Relaxed structures from a DFT study of Co on In's site in In2O3 (Ia-3); S6-symmetric In site

They can include metastable forms, forms that only their symmetry keeps from distorting, and reference structures, such as a clean host or a free molecule. Many lattices were held, and may come from another functional.

A supercell with the defect (1 Co, 31 In and 48 O atoms, charge +1, net moment 1 μB), relaxed in r2SCAN:
80
Lattice="0 0 -10.1756 0 10.1756 0 10.1756 0 0" pbc="T T T"
In 7.671 2.158 -10.144
In 2.525 2.872 -10.145
O 8.914 8.927 -9.375
O 3.691 1.357 -9.222
O 6.538 3.738 -9.202
O 1.426 6.477 -9.211
O 9.375 1.262 -8.927
O 1.249 9.375 -8.914
O 0.953 3.691 -8.818
O 8.827 6.128 -8.766
O 6.061 6.54 -8.847
O 4.048 8.766 -8.827
O 6.477 0.964 -8.75
O 3.735 4.12 -8.745
In 5.105 2.558 -7.97
In 0.031 7.671 -8.017
In 2.872 0.03 -7.651
In 8.018 10.145 -7.671
In 2.205 5.105 -7.617
In 7.295 5.108 -7.636
In 0.03 2.525 -7.303
In 5.068 7.637 -7.295
O 1.357 0.953 -6.484
O 8.847 4.114 -6.54
O 3.743 6.069 -6.507
O 9.212 8.75 -6.477
O 6.438 9.202 -6.538
O 4.12 1.43 -6.44
O 6.069 3.669 -6.432
O 0.973 6.538 -6.438
O 8.766 1.349 -6.127
O 1.43 3.735 -6.056
O 6.507 6.433 -6.069
O 3.636 8.847 -6.061
In 0 0 -5.088
In 5.088 0 -5.088
In 2.558 2.205 -5.07
In 7.637 2.881 -5.108
In 0 5.088 -5.088
In 5.088 5.088 -5.088
In 2.539 7.295 -5.068
In 7.618 7.97 -5.105
O 6.54 1.329 -4.114
O 3.669 3.743 -4.107
O 8.745 6.44 -4.119
O 1.41 8.827 -4.048
O 0.964 1.426 -3.698
O 9.202 3.638 -3.737
O 6.433 4.107 -3.669
O 4.107 6.507 -3.743
O 6.056 8.745 -3.735
O 8.819 9.222 -3.691
O 3.738 0.973 -3.638
O 1.329 6.061 -3.635
In 5.108 2.539 -2.881
In 10.146 7.651 -2.872
In 7.97 5.07 -2.558
In 2.159 0.031 -2.504
In 2.881 5.068 -2.539
In 7.304 10.145 -2.525
In 10.144 2.504 -2.158
In 5.07 7.618 -2.205
O 1.349 4.048 -1.409
O 6.44 6.056 -1.43
O 9.222 6.484 -1.357
O 3.699 9.212 -1.425
O 8.927 0.801 -1.262
O 6.128 1.41 -1.349
O 4.114 3.636 -1.329
O 0.801 8.914 -1.249
O 8.75 3.698 -0.964
O 3.638 6.438 -0.973
O 6.485 8.818 -0.953
O 1.262 1.249 -0.801
Co 0 0 0
In 5.088 0 0
In 0 5.088 0
In 5.088 5.088 0
In 7.651 7.303 -0.03
In 2.504 8.017 -0.031

A supercell with the defect (1 Co, 63 In and 96 O atoms, charge +1, net moment 1 μB), relaxed in r2SCAN:
160
Lattice="-10.1756 -10.1756 0 -10.1756 0 -10.1756 0 -10.1756 -10.1756" pbc="T T T"
O -11.434 -11.425 -19.548
O -14.277 -13.818 -19.019
O -16.617 -16.236 -18.922
In -13.057 -15.245 -17.813
In -12.332 -10.211 -17.847
In -15.266 -12.72 -17.464
In -10.147 -7.658 -17.48
O -16.61 -14.285 -16.685
O -11.14 -11.608 -16.659
O -13.904 -11.149 -16.707
O -8.823 -9.224 -16.686
O -16.236 -18.922 -16.617
O -14.285 -16.685 -16.61
O -11.592 -8.832 -16.303
O -18.921 -16.617 -16.236
O -13.841 -13.92 -16.237
In -12.72 -17.464 -15.266
In -15.267 -15.267 -15.266
In -12.724 -12.381 -15.274
In -10.175 -10.18 -15.27
In -7.622 -7.975 -15.256
In -17.813 -13.057 -15.245
O -13.818 -19.019 -14.277
O -16.685 -16.61 -14.285
O -11.602 -13.92 -14.297
O -8.756 -11.525 -14.293
O -13.83 -8.835 -14.305
O -11.149 -16.707 -13.904
O -16.238 -13.841 -13.92
O -14.297 -11.602 -13.92
O -11.525 -11.148 -13.865
O -9.206 -8.755 -13.924
O -11.145 -6.521 -13.929
O -13.92 -16.237 -13.84
O -19.019 -14.277 -13.818
O -8.835 -14.305 -13.83
O -6.423 -9.206 -13.83
In -15.245 -17.813 -13.057
In -10.177 -12.726 -13.064
In -17.464 -15.266 -12.72
In -12.381 -15.274 -12.724
In -13.065 -10.177 -12.726
In -7.974 -10.179 -12.719
In -2.871 -10.204 -12.694
In -12.376 -5.095 -12.729
In -15.274 -12.724 -12.381
In -5.096 -12.729 -12.377
In -10.172 -7.632 -12.377
In -10.211 -17.847 -12.332
O -8.832 -16.303 -11.592
O -13.92 -14.297 -11.602
O -16.659 -11.14 -11.607
O -6.427 -11.146 -11.596
O -11.52 -9.208 -11.607
O -8.826 -6.059 -11.595
O -11.148 -13.865 -11.525
O -9.208 -11.606 -11.52
O -14.293 -8.756 -11.525
O -4.048 -8.76 -11.519
O -6.046 -6.522 -11.516
O -11.128 -3.665 -11.528
O -11.425 -19.548 -11.433
O -19.548 -11.433 -11.425
O -11.607 -16.659 -11.14
O -16.707 -13.904 -11.149
O -6.521 -13.929 -11.146
O -13.865 -11.525 -11.148
O -3.665 -11.528 -11.128
O -8.745 -8.831 -11.143
O -11.596 -6.427 -11.146
In -10.18 -15.27 -10.175
In -12.726 -13.064 -10.177
In -7.632 -12.377 -10.172
In -17.847 -12.332 -10.211
In -15.27 -10.175 -10.18
In -10.176 -10.176 -10.176
In -5.081 -10.177 -10.171
In -12.719 -7.974 -10.179
In -7.625 -7.287 -10.174
In -10.171 -5.081 -10.177
In -5.088 -5.088 -10.176
In -12.694 -2.871 -10.204
In -7.657 -17.48 -10.148
In -2.504 -8.02 -10.14
O -8.755 -13.924 -9.206
O -11.606 -11.52 -9.208
O -16.686 -8.823 -9.223
O -6.486 -8.827 -9.203
O -13.83 -6.423 -9.205
O -3.644 -6.448 -9.202
O -8.744 -3.692 -9.211
O -0.803 -8.918 -8.926
O -8.927 -0.803 -8.918
O -9.223 -16.686 -8.823
O -11.525 -14.293 -8.756
O -14.305 -13.829 -8.835
O -16.303 -11.592 -8.832
O -6.058 -11.595 -8.826
O -13.924 -9.206 -8.755
O -11.143 -8.745 -8.831
O -9.203 -6.486 -8.826
O -11.519 -4.049 -8.759
O -8.831 -11.143 -8.745
O -3.692 -9.211 -8.744
O -6.431 -6.054 -8.75
In -10.179 -12.719 -7.975
In -15.256 -7.622 -7.974
In -5.077 -7.627 -7.97
In -10.14 -2.504 -8.02
In -17.48 -10.147 -7.658
In -7.975 -15.256 -7.622
In -12.377 -10.172 -7.632
In -7.287 -10.174 -7.625
In -7.971 -5.077 -7.627
In -2.887 -5.085 -7.632
In -10.174 -7.625 -7.287
In -5.106 -2.538 -7.295
O -13.928 -11.146 -6.521
O -8.827 -9.203 -6.486
O -1.332 -6.074 -6.533
O -11.516 -6.046 -6.521
O -6.431 -4.114 -6.511
O -9.206 -13.83 -6.423
O -11.145 -11.597 -6.427
O -6.054 -8.75 -6.431
O -4.114 -6.51 -6.431
O -9.202 -3.644 -6.448
O -11.595 -8.826 -6.059
O -8.749 -6.431 -6.054
O -3.666 -3.742 -6.066
O -6.533 -1.332 -6.074
O -6.521 -11.516 -6.046
In -12.729 -12.376 -5.095
In -10.177 -10.171 -5.081
In -5.088 -10.176 -5.088
In -7.627 -7.971 -5.077
In -2.538 -7.295 -5.106
In -10.176 -5.088 -5.088
In -5.085 -5.085 -5.085
In 0 -5.088 -5.088
In -7.632 -2.887 -5.085
In -5.088 0 -5.088
O -6.511 -6.431 -4.114
O -1.43 -3.735 -4.115
O -8.759 -11.519 -4.048
O -11.528 -11.128 -3.666
O -9.211 -8.744 -3.692
O -3.742 -6.066 -3.666
O -6.067 -3.666 -3.742
O -4.115 -1.43 -3.735
O -6.448 -9.202 -3.644
In -10.204 -12.694 -2.871
In -5.085 -7.632 -2.888
In -8.02 -10.14 -2.504
In -7.295 -5.106 -2.538
O -3.735 -4.115 -1.429
O -6.074 -6.533 -1.332
O -8.918 -8.926 -0.803
In -5.088 -5.088 0
Co 0 0 0

A supercell with the defect (1 Co, 31 In and 48 O atoms, charge +1, net moment 1 μB), relaxed in HSE06:
80
Lattice="0 0 -10.1514 0 10.1514 0 10.1514 0 0" pbc="T T T"
In 7.651 2.151 -10.124
In 2.52 2.869 -10.119
O 8.893 8.909 -9.35
O 3.684 1.356 -9.198
O 6.522 3.727 -9.178
O 1.42 6.465 -9.188
O 9.35 1.259 -8.909
O 1.242 9.35 -8.893
O 0.953 3.684 -8.796
O 6.048 6.523 -8.825
O 4.036 8.749 -8.803
O 6.465 0.963 -8.732
O 3.726 4.109 -8.725
O 8.803 6.115 -8.749
In 5.094 2.552 -7.952
In 0.027 7.651 -8
In 8 10.124 -7.651
In 2.869 0.033 -7.631
In 2.199 5.094 -7.599
In 7.276 5.095 -7.619
In 0.033 2.52 -7.283
In 5.056 7.619 -7.276
O 1.356 0.953 -6.467
O 8.825 4.104 -6.523
O 3.734 6.056 -6.491
O 9.188 8.732 -6.465
O 6.424 9.178 -6.522
O 4.109 1.427 -6.425
O 6.056 3.661 -6.418
O 0.973 6.522 -6.424
O 8.749 1.348 -6.115
O 6.491 6.418 -6.056
O 1.427 3.726 -6.042
O 3.629 8.825 -6.048
In 0 0 -5.076
In 5.076 0 -5.076
In 2.552 2.199 -5.057
In 7.619 2.875 -5.095
In 0 5.076 -5.076
In 5.076 5.076 -5.076
In 2.533 7.276 -5.056
In 7.599 7.952 -5.094
O 6.523 1.327 -4.104
O 3.661 3.734 -4.095
O 8.725 6.425 -4.109
O 1.403 8.803 -4.036
O 0.963 1.42 -3.687
O 9.178 3.63 -3.727
O 6.418 4.095 -3.661
O 4.095 6.491 -3.734
O 6.042 8.725 -3.726
O 8.796 9.198 -3.684
O 3.727 0.973 -3.63
O 1.327 6.048 -3.629
In 5.095 2.533 -2.875
In 10.119 7.631 -2.869
In 7.953 5.057 -2.552
In 2.151 0.027 -2.5
In 2.876 5.056 -2.533
In 7.283 10.119 -2.52
In 10.124 2.5 -2.151
In 5.057 7.599 -2.199
O 1.348 4.036 -1.403
O 6.425 6.042 -1.427
O 9.198 6.467 -1.356
O 3.687 9.188 -1.42
O 8.909 0.801 -1.259
O 6.115 1.403 -1.348
O 4.104 3.629 -1.327
O 0.801 8.893 -1.242
O 8.732 3.687 -0.963
O 3.63 6.424 -0.973
O 6.467 8.796 -0.953
O 1.259 1.242 -0.801
Co 0 0 0
In 5.076 0 0
In 0 5.076 0
In 5.076 5.076 0
In 7.631 7.283 -0.033
In 2.5 8 -0.027

A supercell with the defect (1 Co, 31 In and 48 O atoms, charge +1, net moment 1 μB), relaxed in PBEsol:
80
Lattice="0 0 -10.1698 0 10.1698 0 10.1698 0 0" pbc="T T T"
In 7.671 2.152 -10.136
In 2.521 2.87 -10.141
O 8.918 8.926 -9.375
O 3.69 1.356 -9.216
O 6.532 3.734 -9.196
O 1.425 6.472 -9.206
O 9.375 1.252 -8.926
O 1.244 9.375 -8.918
O 0.953 3.69 -8.814
O 8.823 6.126 -8.762
O 6.061 6.534 -8.841
O 4.044 8.762 -8.823
O 6.472 0.964 -8.744
O 3.732 4.115 -8.743
In 5.102 2.557 -7.968
In 0.034 7.671 -8.017
In 8.017 10.136 -7.671
In 2.87 0.029 -7.649
In 2.202 5.102 -7.613
In 7.289 5.105 -7.633
In 0.029 2.521 -7.3
In 5.065 7.633 -7.289
O 1.356 0.953 -6.48
O 8.841 4.109 -6.534
O 3.741 6.067 -6.501
O 9.206 8.744 -6.472
O 6.436 9.196 -6.532
O 4.115 1.427 -6.438
O 6.067 3.668 -6.429
O 0.973 6.532 -6.436
O 8.762 1.347 -6.126
O 1.427 3.732 -6.055
O 6.501 6.429 -6.067
O 3.635 8.841 -6.061
In 0 0 -5.085
In 5.085 0 -5.085
In 2.557 2.202 -5.068
In 7.633 2.881 -5.104
In 0 5.085 -5.085
In 5.085 5.085 -5.085
In 2.537 7.289 -5.065
In 7.613 7.968 -5.102
O 6.534 1.328 -4.109
O 3.668 3.741 -4.103
O 8.743 6.438 -4.115
O 1.408 8.823 -4.044
O 0.964 1.425 -3.698
O 9.196 3.638 -3.734
O 6.429 4.103 -3.668
O 4.103 6.501 -3.741
O 6.055 8.743 -3.732
O 8.814 9.216 -3.69
O 3.734 0.973 -3.638
O 1.328 6.061 -3.635
In 5.105 2.537 -2.88
In 10.141 7.649 -2.87
In 7.968 5.068 -2.557
In 2.152 0.034 -2.499
In 2.881 5.065 -2.537
In 7.3 10.141 -2.521
In 10.136 2.499 -2.152
In 5.068 7.613 -2.202
O 1.347 4.043 -1.408
O 6.438 6.055 -1.427
O 9.216 6.48 -1.356
O 3.698 9.206 -1.425
O 8.926 0.795 -1.251
O 6.126 1.408 -1.347
O 4.109 3.635 -1.328
O 0.795 8.918 -1.244
O 8.744 3.698 -0.964
O 3.638 6.436 -0.973
O 6.48 8.814 -0.953
O 1.251 1.244 -0.795
Co 0 0 0
In 5.085 0 0
In 0 5.085 0
In 5.085 5.085 0
In 7.649 7.3 -0.029
In 2.499 8.017 -0.034
